Computed values

C$_6$H$_5$FN$_2$ (space group P-1, No. 2), external pressure of 4.5 GPa by HSE06+D3(BJ) => calculated lowest direct band-gap energy E$_{dir}$ 4.302 eV
V3Ta2Al (space group P4/mmm) by r2SCAN meta-GGA => electronic density of states near the Fermi level (within about 0.2 eV) 0.971 states/eV per atom
Ca$_2$CdTe$_3$ (space group Immm, No. 71) by r2SCAN meta-GGA => bulk elastic modulus 43 GPa
TaW2Ti4Cr2 (space group C2/m) by MACE-MPA-0 (machine-learned potential) (remark: without LO-TO splitting) => highest optical phonon frequency at Γ 230 cm⁻¹
SnZn$_4$Se$_4$Te (space group R3m, No. 160) by r2SCAN+rVV10 => formation energy -0.44 eV atom⁻¹
Ti$_6$RhPd (space group Pm-3, No. 200) by optB88-vdW => formation energy -0.40 eV atom⁻¹
Pb (space group Im-3m), +1% uniaxial strain along [001], other dimensions held by PET-MAD-S 1.6 (machine-learned potential) => strain energy E$_s$ 0.373 meV atom⁻¹, σ (uniaxial, tension positive) 0.372 GPa
C$_2$As$_2$F$_{12}$N$_2$Te$_4$ (space group P2$_1$/c, No. 14) by MS0 (remark: doubtful) => electron effective mass 3.91 m_e
BiF$_3$ (space group P6$_3$/mmc, No. 194), external pressure of 2.5 GPa by GGA-PBEsol => strong-absorption edge at α = 10 × 10⁴ cm⁻¹ 5.313 eV, 589 nm reflectivity 12.25 %, 589 nm refractive index 2.077, k at 589 nm 0.000, 193 nm refractive index 2.680, k at 193 nm 1.351; vs measured: BiF3 (cubic, Fm-3m) at ambient pressure: refractive index 1.74 (at 589 nm)
Pd$_2$CoNiSb$_8$ (space group P-1, No. 2), -0.75% (001) biaxial strain by BEEF-vdW => electronic density of states near the Fermi level (within about 0.4 eV) 0.460 states/eV per atom
ZrMnZn3Hg (space group R3m), +2.4% uniaxial strain along [0001] by PBEsol+DMFT => largest long-lived d-shell local moment in the paramagnetic state 2.405 Bohr magnetons, largest instantaneous d-shell moment m$_{inst}$ 2.965 Bohr magnetons
Zn$_2$HgS$_2$Te (space group I-4m2, No. 119), external pressure of 6 GPa by r2SCAN meta-GGA => volume per atom 22.6 A^3/atom
CrAu$_3$ (space group I4/mmm, No. 139) by SevenNet-l3i5 (machine-learned potential) => volume per atom 17.5 A^3/atom
ordered CdS$_{0.75}$Te$_{0.25}$ (space group Pm, No. 6) by vdW-DF3-opt2 => calculated lowest direct band-gap energy E$_{dir}$ 0.166 eV
ScTaCoSi$_2$ (space group C2/m, No. 12), +1% (010) biaxial strain by r2SCAN meta-GGA => volume per atom 14.9 A^3/atom
CoZn13 (space group C2/m) by GGA-PBEsol => crystal density 7.906 g/cm^3, mean nearest-neighbour distance 2.510 angstrom, unit cell dimension a 10.56 angstrom, lattice parameter b 7.421 angstrom, cell length c 4.966 angstrom, β (conventional cell) 101.1 deg; vs measured: a = 13.306, b = 7.535, c = 4.992 Å (on the paper's own axes)